Mg2HfZrN4 (space group P2/m), -2% biaxial strain in the (001) plane
functional: hybrid DFT (HSE06)
calculated band gap: 1.9 eV

CSe2 (space group P42/mnm), at 3 GPa
functional: hybrid DFT (HSE06)
calculated band gap: 2.0 eV

B11 TiAg (space group P4/nmm)
functional: OFR2
calculated band gap: 0.0 eV

Zn2OS (space group I-42d)
functional: hybrid DFT (HSE06)
calculated band gap: 2.6 eV
experiment: ZnO0.5S0.5 (alloy): band gap = 2.6 eV (films by pulsed laser deposition and ALD)

As7PS12 (space group Pm)
functional: HSE06+D3
calculated band gap: 1.7 eV

GaB4P5 (space group R3m)
functional: DFT (r2SCAN)
calculated band gap: 0.0 eV

PdSe2 (space group C2/m)
functional: PBEsol+DMFT
calculated band gap: 0.0 eV
experiment: PdSe2 (layered pentagonal, Pbca): band gap = 0.49 eV (300 K, photoconductor spectral response)

CO2 (space group Pa-3)
functional: DD-RSH-CAM
calculated band gap: 12.6 eV

Pb2SeTe (space group Pmn21), same cell size and shape as Sn2SeTe
functional: HSEsol
calculated band gap: 0.3 eV
experiment: unstrained PbSe0.5Te0.5 (alloy, Fm-3m): band gap = 0.3 eV (300 K, optical gap)

δ-Pd2Al3 (space group P-3m1), uniaxial strain ε = -2% along [1-100]
functional: rSCAN
calculated band gap: 0.0 eV

Pd3Cd (space group P63/mmc)
functional: OFR2
calculated band gap: 0.0 eV

Ga2B4As3Sb3 (space group P3m1)
functional: B3PW91
calculated band gap: 1.3 eV

CuHgAlSe3 (space group Cm)
functional: hybrid DFT (HSE06)
calculated band gap: 0.9 eV

CoVO4 (space group P2/c)
functional: DFT (r2SCAN)
remark: doubtful: the gap is so narrow that the bands may be crossed or inverted
calculated band gap: 0.1 eV

PbIn2Te4 (space group I422)
functional: DFT (r2SCAN)
calculated band gap: 1.0 eV

Ti2Ag3 (space group I4/mmm), at 10 GPa
functional: DFT (PBEsol)
calculated band gap: 0.0 eV

Pd8Ag (space group I4/mmm)
functional: DFT (LDA)
calculated band gap: 0.0 eV

Sc3InO (space group Pm-3m), uniaxial strain ε = +1.5% along [111]
functional: hybrid DFT (HSE06)
calculated band gap: 0.0 eV

ZnS (space group P3m1), (10-10) in-plane biaxial strain of +2%
functional: GW (G₀W₀@r²SCAN)
calculated band gap: 3.4 eV
experiment: unstrained ZnS (sphalerite, F-43m): band gap = 3.6 eV

Cs3NbO4 (space group Imm2)
functional: LAK
calculated band gap: 3.8 eV

hexagonal SrNiO3 (space group P63/mmc)
functional: evGW@r²SCAN
calculated band gap: 4.0 eV

AuZn5 (space group P21/m), (010) in-plane biaxial strain of -2.25%
functional: DFT (r2SCAN)
calculated band gap: 0.0 eV

NaFeAlH6 (space group P312), -0.75% biaxial strain in the (0001) plane
functional: DFT (r2SCAN)
calculated band gap: 1.7 eV

CdCrSi4O10 (space group P4/ncc)
functional: LDA+U
calculated band gap: 2.1 eV

KLuFeCl6 (space group P312)
functional: CAM-B3LYP
calculated band gap: 7.2 eV

HfMoZr4N6 (space group Pm), uniaxial strain ε = -1.2% along [001]
functional: PBEsol+DMFT
calculated band gap: 0.0 eV

Ag2CoI4 (space group P-42m), parallel spin alignment
functional: rVV10
calculated band gap: 0.6 eV

NaCl-type NpS, +2.4% equibiaxial strain in (001), other strain components zero
functional: DFT (LDA)
calculated band gap: 0.0 eV

SrNb2O6 (space group P-31m), -0.8% biaxial strain in the (0001) plane
functional: hybrid DFT (HSE06)
calculated band gap: 5.4 eV
experiment: unstrained SrNb2O6 (P21/c): band gap = 4.18 eV (powder, UV-vis diffuse reflectance absorption edge)

Ba2GaO3Br (space group P4/nmm)
functional: revPBE0
calculated band gap: 4.1 eV

CdI2-type NiO2, shear strain of +2.25% between the [11-20] and [1-100] directions
functional: DD-r²SCANH
remark: doubtful: the k-points may have missed a band edge, or a crossing of bands
calculated band gap: 2.2 eV

Mn4Ni5 (space group I4/mmm)
functional: HISS
remark: not the ground state
calculated band gap: 0.0 eV